First-principles data

crystal & space group & case & functional & volume [Å3/atom] & lab value \\
\hline
cubic K₂PtH₆ & Fm3̄m, cubic & - & GGA-PBE & 15.4 & - \\
rhombohedral Li₂ClI & R3̄m, rhombohedral & - & GGA-PBE & 22.2 & - \\
trigonal CrNiTe₂ & P3̄m1, trigonal & - & GGA-PBEsol & 18.8 & - \\
tetragonal Sc₄CuAgAl₂ & P4/mmm, tetragonal & biaxial ε∥ = -1%, (001) plane & DFT-LDA & 18.0 & - \\
Ag2I3 & R-3c & at 8 GPa & GFN1-xTB (tight binding) & 27.0 & - \\
tetragonal Pb₂GaSbO₆ & P4/mmm, tetragonal & biaxial ε∥ = -1%, (100) plane & GGA-PBE & 12.9 & - \\
tetragonal RbCuMnN₂ & P4̄m2, tetragonal & - & MACE-MPA-0 (machine-learned potential) & 16.6 & - \\
ZrCo6Ge3Si3 & P-6m2 & at 6 GPa & PET-OMAD-S (machine-learned potential) & 11.9 & - \\
HfZrGe2 & P4/mmm & - & SevenNet-0 (machine-learned potential) & 20.5 & - \\
rhombohedral In₇Sb₅As₂ & R3m, rhombohedral & - & PET-OMAD-S (machine-learned potential) & 32.7 & - \\
trigonal Nb₂SnO₆ & P3̄m1, trigonal & P = 2 GPa & GGA-PBEsol & 11.1 & Nb2SnO6 (C2/c) at ambient pressure: volume 12.87 Å³/atom (diffraction) \\
monoclinic AlB₃N₂As₂ & Cm, monoclinic & - & GGA-PBEsol & 10.9 & - \\
Co & Fm-3m & - & r2SCAN meta-GGA & 10.9 & volume 11.13 Å³/atom (diffraction) \\
tetragonal KCoO₂ & I4̄, tetragonal & biaxial ε∥ = -1.5%, (001) plane & GGA-PBE & 15.1 & unstrained KCoO2 (P4/nmm): volume 14.36 Å³/atom (diffraction) \\
orthorhombic Ta₃CN₂ & Imm2, orthorhombic & biaxial ε∥ = +1%, (001) plane & GGA-PBEsol & 11.6 & - \\
tetragonal TeMoO₆ & P4/mbm, tetragonal & P = 10 GPa & r2SCAN meta-GGA & 12.1 & - \\
ZrS2 & P-3m1 & - & r2SCAN+rVV10 & 22.8 & - \\
trigonal Hf₂ZrS₆ & P3̄m1, trigonal & - & r2SCAN+D3(BJ) & 22.3 & - \\
tetragonal Ti₂GeO₂ & I4̄m2, tetragonal & - & DFT-LDA & 15.3 & - \\
Li2ZnTiH8 & P-1 & +1.5% uniaxial strain along [001] & GGA-PBEsol & 8.3 & - \\
trigonal Cu₂AuIn₂ & P3m1, trigonal & - & PET-OMat-S (machine-learned potential) & 18.5 & - \\
cubic ScPb₂TaO₆ & - & - & GGA-PBE & 13.8 & - \\
orthorhombic AgLiTa₂O₆ & Cmmm, orthorhombic & P = 2 GPa & GGA-PBE & 12.0 & - \\
orthorhombic Ba₂Fe₄P₃Br₃ & Amm2, orthorhombic & uniaxial strain ε = -1.5% along [100] & GGA-PBEsol & 22.0 & - \\